Simulation summary

antifluorite Ir2P | DFT (PBEsol) | electron-phonon interaction constant lambda 0.258 | electron mean free path (EMFP) at 300 K 21.86 nm
fcc Ir [Fm-3m], uniaxial strain ∥ [001]: +3.6%, transverse dimensions constant | DFT (PBEsol) | calculated E_gap 0.00 eV [experiment: unstrained Ir (fcc, Fm-3m): band gap = 0 eV (a metal, no gap)]
orthorhombic Ga [Cmce], at 20 GPa | DFT (PBEsol) | minimum optical phonon frequency ω_min at the Γ point (imaginary modes negative) 98.32 cm-1
GaSb-I, (110) biaxial strain, ε = +1% | DFT (PBE) | calculated E_gap 0.00 eV [experiment: unstrained GaSb (zincblende, F-43m): band gap = 0.7 eV (300 K)]
rhombohedral Al1 In1 O3 [R3m], (0001) biaxial strain, ε = +2.4% | DFT (PBEsol) | bulk modulus B0 175 GPa
GaInSb2 [C222] | PBE+rVV10L | V/N 25.8 A^3/atom
β-Sn [I41/amd], +1.5% biaxial strain in the (001) plane | GFN1-xTB (tight binding) | minimum optical phonon frequency ω_min at the Γ point (imaginary modes negative) -57.69 cm-1
Hf2Pd [I4/mmm] | RPBE | formation energy -0.51 eV per atom